Computed values

LuZn2 (Fd-3m, cubic) | r²SCAN | theoretical band gap Eg: 0.0 eV
Na3AgS2 (R-3c, rhombohedral) | HSE | theoretical band gap Eg: 3.2 eV
In2SbAs (P-4m2, tetragonal) | r²SCAN | theoretical band gap Eg: 0.0 eV; vs measured: InAs0.50Sb0.50 (alloy, zinc blende, F-43m): band gap 0.11 eV (film, 5 K, magneto-infrared transmission)
MgZr (P63/mmc) | r2SCAN+rVV10 | theoretical band gap Eg: 0.0 eV